Simulation summary

## InGaAl2N4 (indium gallium aluminum nitride) in I-4, (100) face, 9.2 Å film
HSE06@PBE results
calculated min. direct gap: 1.434 eV

## wurtzite beryllium monoxide in P63mc, (10-10) face, 9.3 Å film
DFT-PBEsol results
calculated min. direct gap: 5.778 eV
lab value: bulk BeO (wurtzite, P63mc): band gap = 10.6 eV

## CGe3Si4 in Cm, (010) face, 3.7 Å film
DFT (LDA) results
calculated min. direct gap: 0.900 eV

## rhombohedral BiI3 in R-3, sheet, 2 layers
HSE06@PBE results
calculated min. direct gap: 3.205 eV
lab value: bulk BiI3 (R-3): smallest direct gap = 1.96 eV (single crystal, spectroscopic ellipsometry)

## B4 magnesium selenide
PW91 results
calculated min. direct gap: 2.568 eV
lab value: MgSe (zinc blende, F-43m): band gap = 4.05 eV (300 K)

## BiI2SbSe2 in P21/m, atomically thin sheet, 1 layer
PBE+D3(BJ) results
calculated min. direct gap: 1.453 eV

## zinc-blende aluminum monophosphide, (110) face, 7.7 Å film
hybrid DFT (HSE06) results
calculated min. direct gap: 2.536 eV
lab value: bulk AlP (F-43m): smallest direct gap = 3.62 eV

## ZrSn2S6 (zirconium tin sulfide) in C2/m
HSE06@PBE results
calculated min. direct gap: 1.704 eV